DFT results

Task: estimate the PET-OMAD-S (machine-learned potential) result for VNb2 (#139).
Answer: wavenumber of the lowest-lying optical phonon at the Brillouin zone centre (negative if imaginary) 155.3 cm⁻¹

Q: What does DFT (r2SCAN) give for MoRu2Ni (#187) (at 6 GPa)?
A: The bulk resistivity at room temperature is 25.9 μΩ-cm.

Task: estimate the DFT (r2SCAN) result for K3GeSe3 (#12).
Answer: minimum first-shell coordination distance d_min of Se 2.363 Å and distance from selenium to the furthest atom in its first coordination sphere 2.374 Å

Q: What does HISS+SOC give for CaLaS2F (P4/nmm)?
A: The theoretical band gap E_g is 1.19 eV.

Q: What does GAM give for YGaAl2N4 (#25)?
A: The harmonic mean of the directional hole effective masses is 1.725 m_0, the arithmetic mean of the Voigt and Reuss shear moduli is 70.52 GPa, the Hill Young's modulus E_H is 182.1 GPa, the ν_H is 0.291 and the polycrystalline P-wave velocity is 7.388 km/s.

Task: estimate the DFT (r2SCAN) result for Hf4RuAlC2 (#187).
Answer: density of electronic states g(E) within roughly 0.2 eV on either side of the Fermi level 0.508 states/eV per atom

Task: estimate the hybrid DFT (HSE06) result for Sc2O3 (#12).
Answer: theoretical band gap E_g 5.54 eV
Measurements on Sc2O3 (Ia-3) find an optical gap of 5.65 eV (polycrystal, Tauc analysis of the UV absorption edge).

Q: What does HSE12s give for Pt2PdB (#74)?
A: The theoretical band gap E_g is 0.00 eV.

Q: What does LAK give for Li3TaSe2Te2 (#35) (remark: doubtful: it includes the strain energy of another functional's geometry)?
A: The E_f is -0.97 eV/atom.

Task: estimate the hybrid DFT (HSE06) result for CoSn2 (#140) (+3% uniaxial strain along [110]).
Answer: mean atomic volume 18.0 Å^3/atom
Experimentally, unstrained CoSn2 (I4/mcm) has a volume of 18.42 Å³/atom (diffraction).

Q: What does BLYP give for KAgTiF6 (#149)?
A: The mean atomic volume is 18.5 Å^3/atom.

Q: What does evGW0@r2SCAN give for Ba2SrCaS4 (#65)?
A: The theoretical band gap E_g is 4.03 eV.

Task: estimate the HISS result for hexagonal Co3N (-2.25% biaxial strain in the (11-20) plane) (remark: doubtful: the cell isn't fully relaxed).
Answer: density of electronic states g(E) within roughly 0.2 eV on either side of the Fermi level 0.025 states/eV per atom, spin polarization around the Fermi energy -64.82 %, maximum spin magnetic moment on a single atom 1.997 Bohr magnetons, energy relative to the unstrained structure -28.60 meV atom⁻¹ and mean biaxial stress (tension positive) 0.199 GPa

Q: What does DFT (r2SCAN) give for TaNbAsP (#25) (-1% biaxial strain in the (001) plane)?
A: The wavenumber of the lowest-lying optical phonon at the Brillouin zone centre (negative if imaginary) is 71.25 cm⁻¹.

Q: What does DFT (r2SCAN) give for RbLi2Bi (#160)?
A: The mean atomic volume is 34.2 Å^3/atom.

Task: estimate the DFT (r2SCAN) result for NaCl-type RaSe.
Answer: lattice parameter along the a axis 6.847 Å, mass density 6.311 g/cc, average nearest-neighbor distance ⟨d_NN⟩ 3.424 Å and average bond length from Ra to its 6 closest atoms 3.424 Å
In the lab, it shows a = 6.8 Å and a density of 6.43 g/cm³.

Task: estimate the BEEF-vdW result for TiIrCu (#63).
Answer: E_f -0.50 eV/atom

Q: What does r2SCAN+SOC give for Ga2AlBAs4 (#160)?
A: The mean atomic volume is 20.5 Å^3/atom.

Q: What does PBEsol on HSE06 bands + SOC give for Sn2GeSi (#115)?
A: The electron mobility averaged over all directions at 300 K is 14290 cm2/V·s, the in-plane (basal) electron mobility at 300 K is 13440 cm2/V·s, the electron mobility along the c axis at 300 K is 15980 cm2/V·s and the μ_h in the basal plane at 300 K is 1508 cm2/V·s.

Task: estimate the r2SCAN+SOC result for BaSrPt2Ge6 (#38) (-1% uniaxial strain along [001]).
Answer: density of electronic states g(E) within roughly 0.2 eV on either side of the Fermi level 0.309 states/eV per atom, energy relative to the unstrained structure 0.719 meV atom⁻¹ and σ (uniaxial, tension positive) -1.111 GPa

Task: estimate the DFT-PBEsol result for Al5P2As2Bi (#160) (-1.5% biaxial strain in the (0001) plane, other dimensions held).
Answer: wavenumber of the lowest-lying optical phonon at the Brillouin zone centre (negative if imaginary) 29.84 cm⁻¹

Task: estimate the HSE06+D3(BJ) result for Zr3PtSe8 (#164) (at 6 GPa).
Answer: density of electronic states g(E) within roughly 0.4 eV on either side of the Fermi level 0.131 states/eV per atom

Q: What does DFT (r2SCAN) give for RbHS (#11)?
A: The mean clamped-ion dielectric constant is 2.647 and the static refractive index n(0) averaged over directions is 1.627.

Task: estimate the DFT (r2SCAN) result for CaYPd4Ga2 (#187).
Answer: mean atomic volume 18.9 Å^3/atom

Task: estimate the DFT (r2SCAN) result for Ge2N2O (#36) (+2% uniaxial strain along [010]).
Answer: mean atomic volume 14.0 Å^3/atom
Experiment gives unstrained Ge2N2O (Cmc21) a volume of 13.68 Å³/atom (diffraction).

Task: estimate the PET-OMAD-S (machine-learned potential) result for ZnInPS (#160).
Answer: bulk modulus 66 GPa

Task: estimate the optB88-vdW result for Tl3NbO4 (#44).
Answer: theoretical E_g (direct) 2.927 eV

Task: estimate the PET-OMat-S (machine-learned potential) result for Cd4ZnS4Se (#160).
Answer: mean atomic volume 25.6 Å^3/atom

Q: What does r2SCAN+D3(BJ) give for NbMoSi4 (#12)?
A: The theoretical band gap E_g is 0.00 eV.

Q: What does MACE-MPA-0 (machine-learned potential) give for CaHf2Pt3 (#123)?
A: The E_f is -1.04 eV/atom.

Task: estimate the r2SCAN+rVV10 result for ScGeSe3 (#36) (+0.5% biaxial strain in the (010) plane).
Answer: lattice parameter along the a axis 3.797 Å, unit-cell parameter b 18.84 Å, unit-cell parameter c 6.733 Å, mass density 4.889 g/cc, average nearest-neighbor distance ⟨d_NN⟩ 2.567 Å and minimum first-shell coordination distance d_min of Se 2.481 Å

Q: What does DFT (r2SCAN) give for Ca2AgSn (Fm-3m)?
A: The bulk modulus is 44 GPa.